Computed values

- Sn3Ge (space group C2/c), (001) facet, 7.9 Å thick layer: WC (remark: doubtful) density of states within about 0.2 eV of the Fermi level 0.462 states/eV per atom
- HfZrC2 (space group R-3m), (11-20) facet, 5.0 Å thick layer: PBE density of states within about 0.2 eV of the Fermi level 0.489 states/eV per atom
- TiTaGe2Si2 (space group C2): rev-vdW-DF2 density of states within about 0.2 eV of the Fermi level 0.303 states/eV per atom
- MnP-type chromium phosphide, (010) facet, 6.0 Å thick layer: PBE (remark: doubtful) density of states within about 0.2 eV of the Fermi level 1.003 states/eV per atom
- β-WB (space group Cmcm), (001) surface, 10.9 Å film: WC density of states within about 0.2 eV of the Fermi level 0.579 states/eV per atom
- Zr3Ru3VSi2 (space group P-62m), (10-10) surface, 22.9 Å film: r2SCAN density of states within about 0.2 eV of the Fermi level 0.675 states/eV per atom
- K2PbSiTe4 (space group C2/m): PBE density of states within about 0.2 eV of the Fermi level 0.518 states/eV per atom, shear modulus (Hill average) 10.26 GPa, Young's modulus (Hill average) 27.09 GPa
- CuPt-ordered In2AsSb (space group R3m): vdW-DF-C09 (remark: doubtful) density of states within about 0.2 eV of the Fermi level 0.023 states/eV per atom
- MoCo2B4 (space group Immm): r2SCAN density of states within about 0.2 eV of the Fermi level 0.262 states/eV per atom
- MnFeNi (space group I4mm): PBE (remark: not the ground state) density of states within about 0.2 eV of the Fermi level 1.383 states/eV per atom, mean Fermi velocity 2.267 10⁵ m/s, spin polarisation near the Fermi level 46.95 %, largest spin moment on one atom 2.234 μB, shear modulus (Hill average) 65.66 GPa, Young's modulus (Hill average) 177.1 GPa; vs lab value: MnFeNi (alloy, Fm-3m): shear modulus = 76.1 GPa (293 K)
- MnFeNi2 (space group Pmmm), (110) facet, 8.0 Å thick layer: PBEsol (remark: not the ground state) density of states within about 0.2 eV of the Fermi level 1.186 states/eV per atom, spin polarisation near the Fermi level -17.79 %, largest spin moment on one atom 3.448 μB
- CsCl-type PdAl, (110) facet, 10.9 Å thick layer: PBEsol density of states within about 0.2 eV of the Fermi level 0.359 states/eV per atom